crystal; symmetry; case; theory; calculated bandgap energy [eV]; observed
Ti2ZrBa3O9; No. 99; -; PBE0; 3.99; -
Ga2Al2P3As; No. 6; at 1 GPa; HSE06@PBE; 1.92; -
ordered Ga0.25Al0.75N; No. 6; -2% uniaxial strain along [100]; PBE+D3(BJ); 3.44; Ga0.25Al0.75N (alloy, P63mc): band gap = 5.2 eV (film, doped, 295 K, photoluminescence)
2H-NbSe2; -; +0.5% biaxial strain in the (0001) plane; PBE+D3(BJ); 0.00; unstrained NbSe2 (2H, P63/mmc): band gap = 0 eV (a metal, no gap)
B2 ZnEr; No. 221; -1% uniaxial strain along [110]; DFT-PBEsol; 0.00; -
PdCoRuSi6; No. 44; -; DFT-PBE; 0.00; -
PtNi3Ge4; P4/mmm; at 5 GPa; DFT-PBE; 0.00; -
L12 Ga3Lu; -; +4.5% uniaxial strain along [111]; WC; 0.00; unstrained Ga3Lu (Pm-3m): band gap = 0 eV (a metal, no gap)
TiSiO4; No. 164; -; GW (G0W0 from PBE); 5.80; -
BPO4; No. 23; +1.5% uniaxial strain along [100]; DFT (LDA); 5.66; -
NiLiSe2S2; P2/m; on the lattice of NiCuSe2S2; DFT-r2SCAN; 0.00; -
ordered InP0.5Sb0.5; No. 115; at 3 GPa; LDA (VWN); 0.00; -
TaHfN2; No. 187; -; MS2; 0.00; -
half-Heusler BiPtGd; -; -; DFT-PBE; 0.00; -
WO3; No. 221; -1% biaxial strain in the (001) plane; GW (G0W0 from PBE); 1.08; WO3 (P21/c): band gap = 2.8 eV (n-type)
K2PdO2; Immm; -; PW91; 1.25; -